Computed values

| crystal | space group | case | functional | remark | result | measured |
|---|---|---|---|---|---|---|
| Ni9In3C | P4/mmm | - | DFT-LDA | doubtful: it includes the strain energy of another functional's geometry | energy of formation -0.09 eV/atom | - |
| indium monotelluride | - | nanosheet, ε_biax = -1% in plane | DFT (PBE) | - | ionization energy 5.46 eV | - |
| CsCl-type HgLi | - | - | PBE+D3(BJ) | - | volume 17.1 Å³/atom | volume = 17.76 Å³/atom (diffraction) |
| bismuth | No. 129 | at 1.5 GPa | DFT (PBEsol) | - | volume 32.4 Å³/atom | Bi (R-3m) at ambient pressure: volume = 35.38 Å³/atom (diffraction) |
| InN2Sc | No. 166 | - | GW (G0W0 from PBE) | - | computed band gap 3.00 eV | - |
| FeMnTa2 | No. 123 | - | DFT-LDA | - | density of states within about 0.2 eV of the Fermi level 0.720 states/eV per atom; mean Fermi velocity 3.337 10⁵ m/s; spin polarisation near the Fermi level 44.29 %; largest spin moment on one atom 0.699 μB | - |
| EuSnZn | No. 71 | - | DFT (PBEsol) | - | volume 23.8 Å³/atom | - |
| Au2In3Sb | R3m | - | DFT-LDA | - | density of states within about 0.2 eV of the Fermi level 0.366 states/eV per atom | - |
| HfO6SiSn | No. 3 | +3% strain along the [010] axis, no transverse cell relaxation | DFT-LDA | doubtful | hole mass (harmonic mean over directions) 3.140 m_e | - |
| WMoS4 | Cm | -2.4% biaxial strain in the (100) plane | PET-OMAD-S+D3(BJ) (machine-learned potential) | - | volume 15.7 Å³/atom | - |
| Nb3W | No. 123 | under biaxial strain of -0.8% in the (100) plane | revPBE | - | computed band gap 0.00 eV | - |
| BiNbO6Sr2 | No. 123 | - | LAK | - | volume 15.7 Å³/atom | - |
| CdSnMgO3 | Pmm2 | at 12 GPa | HSEsol | - | computed smallest direct gap 1.463 eV | - |
| Nb2Si6V | No. 21 | - | PET-OMat-S (machine-learned potential) | - | energy of formation -0.50 eV/atom | - |
| Cs2F6Pb | No. 225 | at 1 GPa | HSE06@PBE | - | computed band gap 5.77 eV | - |
| CCo3Fe3Ga2 | No. 99 | at 4.5 GPa | rSCAN | - | net moment 1.13 μB/atom | - |
| In5AlP4As2 | Cm | +2% biaxial strain in the (001) plane | DFT (PBEsol) | - | lattice constant a 22.05 Å; lattice constant b 4.239 Å; lattice constant c 7.132 Å; density 4.638 g/cm³; mean distance to the nearest neighbour 2.520 Å; shortest distance from As to its first shell of neighbours 2.499 Å | - |
| ScAl7N8 | Pm | - | DFT (PBE) | - | computed smallest direct gap 3.884 eV | - |
| Nb4Pd3P8 | P-4m2 | - | DFT (PBEsol) | doubtful: it includes the strain energy of another functional's geometry | energy of formation -0.58 eV/atom | - |
| AlGaO3 | No. 148 | under biaxial strain of -1.6% in the (0001) plane | HSE06@PBE | - | computed band gap 5.80 eV | AlGaO3 (alloy, R-3c): band gap = 6.45 eV (film, XPS energy-loss onset) |
| bazirite (barium zirconium silicate) | - | fixed BaTiSi3O9 cell | DFT (PBE) | - | mean electron mass 0.63 m_e | - |
| CoMn2Pd | No. 123 | - | DFT (PBEsol) | - | net moment 2.25 μB/atom | - |
| Mo3O12W | No. 6 | under biaxial strain of +1.2% in the (001) plane | r2SCAN+rVV10 | - | computed band gap 2.08 eV | - |
| C | Ia-3 | +1.2% biaxial strain in the (110) plane | SCC-DFTB (tight binding) | - | hole mass (harmonic mean over directions) 0.634 m_e | unstrained C (diamond, Fd-3m): hole mass = 0.75 m_e (300 K, density-of-states) |